First-principles data

Cu3AsS4 (Pmn21), +1.6% biaxial strain in the (001) plane, other dimensions held; PBE; E(ε) − E(0) 4.583 meV per atom; average in-plane normal stress (+ tensile, − compressive) 2.531 GPa
hexagonal ordered W0.75Mo0.25S2 (P-6m2, hexagonal); HSE06@PBE (remark: doubtful: the step to a band edge, which was taken from another method's bands, may not hold here); computed electronic band gap 1.30 eV [experimental value: W0.75Mo0.25S2 (alloy, P63/mmc): band gap = 2.27 eV (1 layer, 300 K, scanning tunnelling spectroscopy)]
trigonal TiSi3O8 (P3m1, trigonal); r²SCAN+rVV10; computed lowest direct bandgap 4.870 eV
cubic SrSn3Te4 (Pm-3m, cubic); PBE (remark: doubtful: the gap is so narrow that the bands may be inverted); hole effective mass mh* harmonically averaged over directions 0.059 m0
Mg3Se2Te (P3m1), +1.5% biaxial strain in the (0001) plane, other dimensions held; PBEsol; E(ε) − E(0) 3.446 meV per atom; average in-plane normal stress (+ tensile, − compressive) 1.396 GPa
rhombohedral ordered Sn0.5Ge0.25Si0.25 (R3m, rhombohedral), +3.6% biaxial strain in the (0001) plane; LDA; E(ε) − E(0) 26.48 meV per atom; average in-plane normal stress (+ tensile, − compressive) 4.013 GPa
NaCl (P63/mmc); PBEsol; bulk modulus 20 GPa [experimental value: NaCl (Fm-3m): bulk modulus = 24.3 GPa]
rhombohedral Sn2Bi2Te5 (R3m, rhombohedral); rev-vdW-DF2; mean atomic volume 34.4 Å3/atom
monoclinic PtPdTe4 (P21/c, monoclinic); PET-OMAD-S (machine-learned potential); mean atomic volume 23.8 Å3/atom
NaCl-type CsBr; PBEsol; crystal density 3.789 g/cm3; mean nearest-neighbor separation 3.599 Å; lattice constant a 7.199 Å; shortest distance between cesium and a neighbouring atom 3.599 Å [experimental value: a = 7.23 Å (β, rock-salt); CsBr (phase not stated): density = 4.44 g/cm³ (cubic)]
trigonal Ag2ZnGeH8 (P3m1, trigonal); PET-MAD-S 1.6 (machine-learned potential); mean atomic volume 13.6 Å3/atom
VNbO4 (Cmmm), +0.8% biaxial strain in the (001) plane; PET-OMat-S (machine-learned potential); E(ε) − E(0) 1.300 meV per atom; average in-plane normal stress (+ tensile, − compressive) 2.231 GPa
tetragonal GeHfO4 (P-421m, tetragonal); r2SCAN; computed lowest direct bandgap 3.208 eV
B2 PdAl (Pm-3m); PBEsol; mean atomic volume 14.3 Å3/atom
cubic Sc4Co7Ge6 (Im-3m, cubic), -0.8% uniaxial strain along [111]; LDA; near-Fermi-level density of states (DOS, window half-width ≈ 0.4 eV) 0.586 states/eV per atom; E(ε) − E(0) 0.752 meV per atom; σ_uniaxial (tensile > 0) -2.287 GPa
In4Br7 (R-3m); LDA; mean atomic volume 32.1 Å3/atom [experimental value: volume = 35.09 Å³/atom (diffraction)]
CuAu-ordered CuInS2; PBEsol; mean atomic volume 20.8 Å3/atom [experimental value: CuInS2 (I-42d): volume = 21.04 Å³/atom (diffraction)]
CuO (P63mc), at 2.5 GPa; PBEsol; crystal density 6.115 g/cm3; mean nearest-neighbor separation 1.883 Å; shortest distance between copper and a neighbouring atom 1.883 Å [experimental value: CuO (tenorite, C2/c) at ambient pressure: density = 6450 kg/m³]
trigonal WNbSe2Te2 (P3m1, trigonal); rev-vdW-DF2 (remark: doubtful); near-Fermi-level density of states (DOS, window half-width ≈ 0.4 eV) 0.491 states/eV per atom
monoclinic ordered Sb2S1.5Te1.5 (C2/m, monoclinic), +2% biaxial strain in the (001) plane, other dimensions held; r²SCAN+D3(BJ); mean nearest-neighbor separation 2.764 Å; minimum first-shell coordination distance d_min of Te 2.976 Å; distance from tellurium to the furthest atom in its first coordination sphere 3.116 Å
cubic NaScHfTiO6 (F-43m, cubic); PBEsol; computed electronic band gap 1.15 eV
orthorhombic Ni3Ag3Al2 (Pmm2, orthorhombic), +2% biaxial strain in the (001) plane; PET-OMat-S (machine-learned potential); E(ε) − E(0) 5.084 meV per atom; average in-plane normal stress (+ tensile, − compressive) 2.855 GPa
tetragonal Ni2AsBr (P-4m2, tetragonal); HSE06; computed electronic band gap 1.01 eV
rhombohedral Ba2BiTaO6; r2SCAN; computed electronic band gap 2.91 eV [experimental value: Ba2BiTaO6 (R-3): band gap = 3.2 eV (film, 40 nm, optical absorption)]